| Crystal | Symmetry | System | Functional | Mean atomic volume [Å^3/atom] | lab value |
|---|---|---|---|---|---|
| Al2BP3 | No. 21 | - | PET-OMAD-S (machine-learned potential) | 17.2 | - |
| Al2In2BiAs2Sb | No. 25 | -1% [010] uniaxial strain | PET-OMat-S (machine-learned potential) | 30.3 | - |
| rhombohedral barium titanium oxide | - | +1% (0001) biaxial strain | revPBE | 14.2 | unstrained BaTiO3 (R3m): volume = 12.84 Å³/atom (diffraction) |
| RbFeCl3 | P63/mmc | -2% biaxial strain in the (0001) plane | DFT-PBEsol | 23.5 | - |
| Cu2ZrP2 | No. 164 | +1.2% [0001] uniaxial strain | DFT-PBEsol | 15.1 | - |
| Ge3Si | No. 160 | - | Tersoff (force field) | 21.9 | - |
| ZrGeO4 | P21/m | - | DFT-PBEsol | 11.4 | ZrGeO4 (I41/a): volume = 10.41 Å³/atom (diffraction) |
| Ga2AlN3 | No. 44 | -1% [010] uniaxial strain | PET-OMat-S (machine-learned potential) | 11.3 | - |
| PbSnSTe | No. 160 | at 1 gigapascals | PET-OMAD-S (machine-learned potential) | 27.7 | - |
| BaSrSnTiO6 | No. 47 | +1% [001] uniaxial strain | DFT-PBEsol | 13.1 | - |
| Ge8SSe7 | No. 6 | - | DFT (LDA) | 21.1 | - |
| SnGeSi5C5 | No. 8 | +2% (001) biaxial strain | DFT-PBEsol | 17.3 | - |